Computed values

Formula	Symmetry	Case	Functional	Remark	Result	experimental value
Nb5O12TaZr2	P1	-	r²SCAN	-	atomic volume 14.0 Å^3/atom	-
CN2TiV2	P3m1	on the lattice of TiW2CN2	r²SCAN+rVV10	-	calculated band gap 0.00 eV	-
potassium tin tribromide (KSnBr3)	R3c	-	HSE06	-	atomic volume 40.5 Å^3/atom	-
HfSiTa	Fmmm	-	r²SCAN	-	λ_e-ph 0.380; conduction-electron mean free path at 300 K 5.467 nm	-
MgCd3S2Te2	Amm2	-	r²SCAN+D4	-	directionally averaged hole effective mass (harmonic mean) 0.330 m_0	-
AuNCO	Cmcm	-	r²SCAN+D4	-	atomic volume 15.4 Å^3/atom	-
InGa5Sb6	P3m1	-	r²SCAN+D4	-	atomic volume 29.5 Å^3/atom	-
Ba2O9V3	P21	+0.75% uniaxial strain along [001]	r²SCAN	-	a 8.367 angstrom; lattice parameter b 5.864 angstrom; cell parameter along the c axis 9.423 angstrom; crystal density 4.521 g/cm3; average nearest-neighbor distance ⟨d_NN⟩ 1.836 angstrom; shortest V–neighbor distance in the first coordination shell 1.650 angstrom	Ba2O9V3 (P21): a = 8.117, b = 5.97, c = 9.29 Å (single crystal, single-crystal diffraction, on the paper's own axes)
tricopper arsenide (Cu3As)	P6322	-	MACE-MPA-0 (machine-learned potential)	without LO-TO splitting	highest phonon wavenumber at q = 0 (without LO–TO splitting) 223 cm^-1	-
Ir2Ni	P-3m1	on the lattice of RuIr2	LDA (VWN)	-	density of states within about 0.2 eV of the Fermi energy 1.480 states/eV per atom; average Fermi velocity 3.513 10⁵ m/s; spin polarization P close to the Fermi level -12.20 %; maximum spin magnetic moment on a single atom 0.239 μB	-
In3Ga2P2Sb3	R3m	-	SOGGA	-	atomic volume 28.2 Å^3/atom	-
sodium ozonide (NaO3)	P21	-1% uniaxial strain along [001]	PBEsol	without LO-TO splitting	highest phonon wavenumber at q = 0 (without LO–TO splitting) 1066 cm^-1	-
AuPdSn	I4mm	-	HSE06	without LO-TO splitting	highest phonon wavenumber at q = 0 (without LO–TO splitting) 147 cm^-1	-
Al3Ga5N7P	P3m1	-	r²SCAN	-	atomic volume 12.0 Å^3/atom	-
Ag2In3LiO6	C2/m	-	r²SCAN	-	atomic volume 14.4 Å^3/atom	-
CFe3Pd	Pm-3m	-	PBEsol	without LO-TO splitting	highest phonon wavenumber at q = 0 (without LO–TO splitting) 640 cm^-1	-
3R-tungsten diselenide	R3m	+1% biaxial strain in the (0001) plane	optB88-vdW	-	atomic volume 21.8 Å^3/atom	unstrained WSe2 (P63/mmc): volume = 20.15 Å³/atom (diffraction)
As2Ga3P	P3m1	-	r²SCAN	-	a 3.955 angstrom; cell parameter along the c axis 9.692 angstrom; crystal density 4.933 g/cm3; average nearest-neighbor distance ⟨d_NN⟩ 2.404 angstrom; shortest As–neighbor distance in the first coordination shell 2.433 angstrom; longest As bond length in the first coordination shell 2.453 angstrom	-
ordered Cd0.5Zn0.5S	R3m	+1.5% shear strain between [0001] and [11-20]	HSE06	-	calculated band gap 2.38 eV	-
Ag2HfLiNaS4	P-42m	+2% biaxial strain in the (001) plane, other dimensions held	evGW0@r²SCAN	-	calculated E_g^dir 3.962 eV	-
Mg6OSe5	P31m	-	HSE06	-	calculated band gap 3.04 eV	-
Co2InGe2	P-3m1	-	PET-OMat-S (machine-learned potential)	-	atomic volume 15.6 Å^3/atom	-
Cu3NaS2	P-3m1	-	HSE06	-	calculated band gap 1.90 eV	-
Ga4TiV2	I4/mmm	-	SevenNet-l3i5 (machine-learned potential)	-	single-crystal elastic constant C44 55.21 GPa; ν_H 0.312; longitudinal wave velocity of the polycrystalline aggregate 5.441 km/s; polycrystalline shear wave velocity 2.843 km/s; Debye temperature Θ_D from the average sound velocity 383.2 K	-